Simulation summary

- Sc₅Co₄Rh [P4/mmm]: DFT-r2SCAN bare Drude plasma energy 2.94 eV, minimum unscreened plasma energy over polarizations 2.38 eV, first (lowest) plasmon energy 13.27 eV, solar absorptance of an opaque sample 47 %, fraction of daylight transmitted by a 10-nm-thick film 28 %, width of the photon-energy range with hyperbolic dispersion 0.00 eV
- Fr₂TlScF₆ [Fm-3m]: DFT-r2SCAN band-gap shift per unit pressure -54.0 meV/GPa, calculated dE_g/d ln V 2.06 eV, incompressibility K 38.1 GPa
- G-phase Ta₆Fe₁₆Si₇: DFT-r2SCAN d(log moment)/d(log volume) 1.64, incompressibility K 191 GPa
- BaIrSn₂ [Cmcm]: DFT-r2SCAN density of electronic states at εF 0.43 per eV per atom
- Mg2Zn2Ga [Immm]: DFT-r2SCAN (remark: metallic, and in good metals electrons carry most of the heat) ratio of bulk modulus to shear modulus 1.98, speed of longitudinal sound waves 4.78 km s⁻¹, transverse elastic wave velocity vt 2.62 km s⁻¹, average elastic wave velocity vm 2.92 km s⁻¹, Debye temperature θD 333 K, κ_min 0.82 W/m·K
- LaNiBC [P4/nmm]: DFT-r2SCAN average interband ε₂ between 800 and 2500 nm 22
- IrWSe₄ [Cm]: r2SCAN+rVV10 me* along c 1.3 m0, electron effective mass along b 1.8 m0, me* (⊥ bc) 5.9 m0
- Ti8O2N3 [C2/m]: DFT-r2SCAN Ti 3d PDOS at EF (states/eV/Ti atom) 0.84, O 2p PDOS at EF (states/eV/O atom) 0.082, N 2p PDOS at EF (states/eV/N atom) 0.075
- NiAu2Ga2 [P21/m]: DFT-r2SCAN nickel 3d occupation number per atom 8.9, centre of gravity of the occupied Ni 3d states with respect to the Fermi energy -1.75 eV, gold 5d occupation number per atom 9.6, centre of gravity of the occupied Au 5d states with respect to the Fermi energy -5.11 eV, gallium 4s occupation number per atom 1.3, centre of gravity of the occupied Ga 4s states with respect to the Fermi energy -6.58 eV
- La₂Pt₂Ag [P4/mbm]: DFT-r2SCAN perceptual lightness L* 71, color coordinate a* 6, colour coordinate b* -3, CIELAB chroma 7
- Th₂Cu [I4/mcm]: DFT-r2SCAN cell volume per atom 25 Å³ per atom; vs experiment: volume 26.00 Å³/atom (diffraction)
- C14 Laves phase YTc₂: DFT-r2SCAN bare Drude plasma energy 4.02 eV, minimum unscreened plasma energy over polarizations 3.93 eV, first (lowest) plasmon energy 10.05 eV, plasmonic quality factor −ε1/ε2 at 633 nm 0.29, solar absorptance of an opaque sample 33 %, fraction of daylight transmitted by a 10-nm-thick film 16 %
- RbLi2(OH)3 [P21/m]: DFT-r2SCAN cell volume per atom 10 Å³ per atom
- Ba₂Pd₄Sb₃P [P-4m2]: DFT-r2SCAN density of states at the Fermi level with spin-orbit coupling 0.54 per eV per atom
- Ti₄RuBi₂ [I4/mcm]: DFT-r2SCAN average titanium spin moment with its induced spin polarisation included 0.50 μB
- UPTe [I4/mmm]: DFT-r2SCAN ⟨q_Bader⟩(U) 1.69 e, ⟨q_Bader⟩(P) -0.82 e, ⟨q_Bader⟩(Te) -0.87 e